DFT results

Task: estimate the PBEsol result for KO₃Br (R3m) (at p = 4.5 GPa) (remark: without LO-TO splitting).
Answer: top optical phonon 763 cm⁻¹

Task: estimate the r²SCAN result for Na2Te (Fm-3m) (-1% uniaxial strain along [001]).
Answer: energy relative to the unstrained cell 0.461 meV/atom and uniaxial stress, positive in tension -0.364 GPa

In experiments on ZnSe (cubic, F-43m) at ambient pressure, the band gap is 2.8 eV.
Q: What does B3PW91 give for zinc-blende ZnSe (F-43m) (at p = 1.5 GPa)?
A: The calculated band gap is 2.66 eV.

Q: What does PBE give for CoNi₃Al₄ (Im-3m) (remark: doubtful: it includes the strain energy of another functional's geometry)?
A: The energy of mixing from NiAl and CoAl in the Pm-3m structure is 11.31 meV/atom.

Q: What does PBEsol give for In₂AlP₂Sb (I-4m2)?
A: The transverse speed of sound in a polycrystal is 2.481 km/s and the elastic Debye temperature is 277.7 K.

Task: estimate the SCAN result for BAl₂P₂As (I-4m2).
Answer: mean electron mass 0.34 electron masses

In experiments on unstrained ZnO (zinc blende, F-43m), the band gap is 3.27 eV.
Task: estimate the PBE0@PBE result for zinc-blende ZnO ((001) in-plane biaxial strain of -1%).
Answer: calculated smallest direct gap 3.167 eV

Q: What does PBE give for rock-salt NbC (Fm-3m)?
A: The density of states within about 0.2 eV of the Fermi level is 0.371 states/eV per atom and the mean Fermi velocity is 8.025 10⁵ m/s.

Q: What does vdW-DF give for NaNCO (R3m) ((11-20) in-plane biaxial strain of +2%)?
A: The energy relative to the unstrained cell is 2.639 meV/atom and the mean in-plane stress, positive in tension is 1.369 GPa.

Task: estimate the r²SCAN result for LuAu₂ (Fd-3m).
Answer: volume 20.2 Å³ per atom

When CsBr (Pm-3m) is measured, the highest zone-centre phonon is 76.39 cm⁻¹ (measured phonon dispersion).
Task: estimate the PBEsol result for CsCl-type cesium bromide (Pm-3m) (remark: without LO-TO splitting).
Answer: top optical phonon 69 cm⁻¹

Q: What does PET-OMat-S (machine-learned potential) give for Ti₂CuAl (I4/mmm)?
A: The shear modulus (Hill average) is 38.14 GPa, the Young's modulus (Hill average) is 103.5 GPa, the elastic constant C11 is 149.4 GPa, the elastic constant C12 is 95.90 GPa, the elastic constant C13 is 109.0 GPa and the elastic constant C33 is 156.9 GPa.

Q: What does PBEsol+D3 give for cubic cadmium telluride (+2.4% [110] uniaxial strain, lateral dimensions fixed)?
A: The energy relative to the unstrained cell is 3.825 meV/atom and the uniaxial stress, positive in tension is 1.559 GPa.

Task: estimate the PBEsol result for ordered Zr₀.₇₅Hf₀.₂₅N (Cmmm).
Answer: resistivity at 300 K 13.0 μΩ cm

Task: estimate the r²SCAN result for GaAlN2 (P4/mmm) (-2.4% biaxial strain in the (001) plane).
Answer: calculated smallest direct gap 3.209 eV

Task: estimate the PBE result for AlBP₂ (P-4m2) ((110) in-plane biaxial strain of -2.25%, no out-of-plane cell relaxation).
Answer: lowest optical phonon at the zone centre (negative if imaginary) 177.8 cm⁻¹